In experiments on GeS2 (I-42d), the volume is 22.88 Å³/atom (diffraction). At the PBE+D3(BJ) level, GeS2 (germanium disulfide) (P42/nmc) shows a cell volume per atom of 22 Å3/atom. In experiments on unstrained VS2 (P-3m1), the highest zone-centre phonon is 390 cm⁻¹ (powder, 5 K, far-infrared absorption in a CsI pellet). According to LDA, VS2 (vanadium disulfide) (P-3m1) (ε_biax = +3.6% in the (0001) plane, all other strains zero) (remark: without LO-TO splitting) has a highest optical phonon frequency at Γ of 411 1/cm. According to r²SCAN, HfTa2C3 (Immm) (-1.5% biaxial strain in the (001) plane, other dimensions held) has an average DOS within approximately ±0.2 eV of the Fermi level of 0.259 states/eV per atom, a strain energy of 12.79 meV per atom and an average of the two in-plane principal stresses (tension taken as positive) of -12.32 GPa. According to AM05, MnCoPtNi5 (Immm) (remark: doubtful: it includes the strain energy of another functional's geometry) has an E_f of -0.1 eV atom⁻¹. At the LAK level, Pt4Ge3 (C2/m) shows a theoretical VBM–CBM gap of 0.0 eV. At the MACE-MPA-0 (machine-learned potential) level, Ti2Si3C5 (R3m) (-1.5% biaxial strain in the (0001) plane) shows a strain energy of 6.890 meV per atom and an average of the two in-plane principal stresses (tension taken as positive) of -6.412 GPa. According to LDA, MnBaAsCl (Cm) (ε_biax = +3.6% in the (001) plane, all other strains zero) has a maximum local spin moment of 3.977 Bohr magnetons. At the MACE-MPA-0 (machine-learned potential) level, InAlN2 (Cm) (+0.8% biaxial strain in the (001) plane) shows a cell volume per atom of 13 Å3/atom. At the PBE level, a 2D sheet of ordered W0.5Mo0.5Te2 (biaxial strain ε_∥ = -0.75%) shows an electron work function of 4.3 eV. At the PBE level, FeCoNi2B2 (Fmm2) shows a cell volume per atom of 9 Å3/atom. At the GFN1-xTB (tight binding) level, ordered W0.25Mo0.75S2 (Pmm2) (ε_biax = +1% in the (010) plane) (remark: doubtful: it relaxed to a cell whose proportions differ from the given one's by over 8%) shows a cell volume per atom of 18 Å3/atom. According to vdW-DF, MnFePt (Cm) (remark: doubtful: it includes the strain energy of another functional's geometry) has an E_f of 0.0 eV atom⁻¹. At the PBEsol level, Ni3PtCo3W (P-4m2) (uniaxial [110] strain of +2%) shows a cell volume per atom of 12 Å3/atom. At the PBE level, matlockite-type BaFI (P4/nmm) (uniaxial [110] strain of -2.25%) shows a hole effective mass (harmonic mean over directions) of 1.025 m_e, a strain energy of 1.131 meV per atom and a σ (uniaxial, tension positive) of -0.497 GPa. At the PBEsol level, ZrHfSr2O6 (P4/mmm) (in the unit cell of Ba2HfZrO6) shows an average nearest-neighbour interatomic distance of 2.249 angstrom and a mean bond length between the Sr site and its 12 nearest neighbours of 2.945 angstrom. According to PBE, Al2InScN4 (P2/m) (ε_biax = -2% in the (001) plane) has a strain energy of 13.92 meV per atom and an average of the two in-plane principal stresses (tension taken as positive) of -10.94 GPa.